Calculated properties

With DFT-r2SCAN, we obtain for EuGeTaO6 (P312) a largest site-resolved magnetic moment of 5.98 Bohr magnetons, a magnetic polarization J of 0.62 T and a lowest energy among non-FM spin configurations, referenced to FM of 1 meV per magnetic atom.
With r2SCAN+rVV10, we obtain for NbNi₇Te₃ (Cmcm) (remark: the magnetic order is undecided) a largest site-resolved magnetic moment of 0.55 Bohr magnetons, a magnetic polarization J of 0.06 T and a magnitude of the spin polarization at the Fermi level of 7 %.
With DFT-r2SCAN, we obtain for VMn2Sb3 (R-3c) a largest site-resolved magnetic moment of 3.91 Bohr magnetons, a magnetic polarization J of 0.88 T, a magnitude of the spin polarization at the Fermi level of 50 % and a lowest energy among non-FM spin configurations, referenced to FM of 22 meV per magnetic atom.
Calculations on Na2UF6 (P321) with r2SCAN+U yield a largest site-resolved magnetic moment of 1.67 Bohr magnetons and a magnetic polarization J of 0.00 T.
With DFT-r2SCAN, we obtain for Mn3SbN (P-4m2) a largest site-resolved magnetic moment of 3.78 Bohr magnetons, a magnetic polarization J of 0.00 T, a magnitude of the spin polarization at the Fermi level of 0.0 % and a lowest energy among non-FM spin configurations, referenced to FM of -335 meV per magnetic atom. In the lab, Mn3SbN (T1 tetragonal (c/a > 1), P4/mmm) shows an ordered moment of 4.3 μB (for Mn, Mn(I,II) sites, total moment, neutron diffraction).
Calculations on NaFeO2 (I-42d) with r2SCAN+U yield a largest site-resolved magnetic moment of 3.70 Bohr magnetons, a magnetic polarization J of 0.00 T and a lowest energy among non-FM spin configurations, referenced to FM of -280.6 meV per magnetic atom. In the lab, NaFeO2 (R-3m) shows a saturation moment per atom of 1.25 μB (in a saturating field, pulsed-field magnetization to 25 T). In the lab, NaFeO2 (β, Pna21) shows an ordered moment of 4.2 μB (for Fe, 290 K).
Calculations on BaCaCo₄O₇ (P1) with r2SCAN+U yield a largest site-resolved magnetic moment of 2.75 Bohr magnetons, a magnetic polarization J of 0.00 T and a lowest energy among non-FM spin configurations, referenced to FM of -79 meV per magnetic atom.
Calculations on UHfN₂ (R3̄m) with DFT-r2SCAN yield a largest site-resolved magnetic moment of 1.63 Bohr magnetons, a magnetic polarization J of 0.47 T, a magnitude of the spin polarization at the Fermi level of 8 % and a lowest energy among non-FM spin configurations, referenced to FM of 4.1 meV per magnetic atom.
Calculations on V₃Tc₂F₁₅ (P1) with r2SCAN+U yield a largest site-resolved magnetic moment of 2.10 Bohr magnetons, a magnetic polarization J of 0.09 T and a lowest energy among non-FM spin configurations, referenced to FM of -74.7 meV per magnetic atom.
Calculations on K₂RuTaO₆ (Fm3̄m) with DFT-HSE06 yield a largest site-resolved magnetic moment of 1.55 Bohr magnetons, a magnetic polarization J of 0.00 T and a lowest energy among non-FM spin configurations, referenced to FM of -104 meV per magnetic atom.
Calculations on LiFeV₂O₇ (C2) with r2SCAN+U yield a largest site-resolved magnetic moment of 3.98 Bohr magnetons, a magnetic polarization J of 0.00 T and a lowest energy among non-FM spin configurations, referenced to FM of -9.3 meV per magnetic atom.
With DFT-r2SCAN, we obtain for RbFeCl₃ (I4₁32) a largest site-resolved magnetic moment of 3.53 Bohr magnetons and a magnetic polarization J of 0.00 T. Experiment gives RbFeCl3 (P63/mmc) an ordered moment of 2 μB (for Fe, 1.6 K, neutron powder diffraction).
Calculations on MnCo₄Al₈ (I4/mmm) with DFT-r2SCAN yield a largest site-resolved magnetic moment of 3.89 Bohr magnetons, a magnetic polarization J of 0.37 T, a magnitude of the spin polarization at the Fermi level of 24 % and a lowest energy among non-FM spin configurations, referenced to FM of 67 meV per magnetic atom.
Calculations on SrFe2O(BO3)2 (R-3) with r2SCAN+U yield a largest site-resolved magnetic moment of 3.68 Bohr magnetons, a magnetic polarization J of 0.00 T and a lowest energy among non-FM spin configurations, referenced to FM of -165 meV per magnetic atom.
With DFT-r2SCAN, we obtain for chromium(III) borate (R3̄c) a largest site-resolved magnetic moment of 2.45 Bohr magnetons, a magnetic polarization J of 0.00 T and a lowest energy among non-FM spin configurations, referenced to FM of -3 meV per magnetic atom.
With r2SCAN+U, we obtain for ferrous oxide (P2₁/c) a largest site-resolved magnetic moment of 3.41 Bohr magnetons, a magnetic polarization J of 0.00 T and a lowest energy among non-FM spin configurations, referenced to FM of -28 meV per magnetic atom. In the lab, FeO (Fm-3m) shows an ordered moment of 4.03 μB (for Fe, for the composition Fe₀.₉₉O, at 8 K, by neutron diffraction, on a powder).